Calculated properties

Experiment gives KAuC2N2 (R-3) a = 7.28, c = 26.36 Å (diffraction) and a density of 3.452 g/cm³. Calculations on KAuC2N2 (space group R-3) with PBE yield a lattice constant a of 7.561 Å, a lattice constant c of 26.31 Å, a density of 3.306 g/cm³ and a mean distance to the nearest neighbour of 1.596 Å. Calculations on AlW (space group Cmmm) (on the lattice of TiW) with PBEsol yield a density of states within about 0.2 eV of the Fermi level of 0.504 states/eV per atom and a mean Fermi velocity of 6.422 10⁵ m/s. Calculations on HgAu2SiTe4 (space group I-42m) with MACE-MPA-0+D3(BJ) (machine-learned potential) yield a shear modulus (Hill average) of 8.68 GPa, a Young's modulus (Hill average) of 24.59 GPa, an elastic constant C11 of 58.30 GPa, an elastic constant C12 of 49.19 GPa, an elastic constant C13 of 45.08 GPa and an elastic constant C33 of 51.45 GPa. Calculations on a sheet of Bi2SeTe2 with PET-MAD-S 1.6 (machine-learned potential) yield a lowest optical phonon at the zone centre (negative if imaginary) of 37.63 cm⁻¹. Calculations on Hg2GeSe4 (space group Aem2) with PET-OMAD-S (machine-learned potential) yield a shear modulus (Hill average) of 14.23 GPa, a Young's modulus (Hill average) of 37.34 GPa, a highest zone-centre vibration of the computed cell of 265.5 cm⁻¹, an energy relative to the I-4 order of 51.78 meV/atom, a Poisson's ratio (Hill average) of 0.312 and a longitudinal speed of sound in a polycrystal of 2.691 km/s. Calculations on PbZnSeTe (space group R3m) with PBE yield a volume of 30 Å³/atom. With r2SCAN, we obtain for Sn4Cu3Au (space group P-3m1) (shear strain of +3.6% between the [11-20] and [1-100] directions) a density of states within about 0.2 eV of the Fermi level of 0.336 states/eV per atom. Calculations on WNbAsP3 (space group Cm) with PBEsol yield a volume of 16 Å³/atom.